First-principles data

rev-vdW-DF2 predicts that rutile-type osmium(IV) oxide has an Os spin moment of 0.00 μB.
r²SCAN+D4 gives C14 Os2Y in P63/mmc an Os spin moment of 0.00 μB.
r2SCAN predicts that hexagonal Laves phase Os2La has an Os spin moment of 0.00 μB.
revPBE+D3 gives CsOs2O6 in Fd-3m an Os spin moment of 0.00 μB.
When OsNaO3 (Pnma) is measured, the ordered moment is 1 μB (perovskite, for Os). r2SCAN gives perovskite OsNaO3 an Os spin moment of 1.04 μB.
r²SCAN+D3 predicts that C14 Os2Sc has an Os spin moment of 0.00 μB.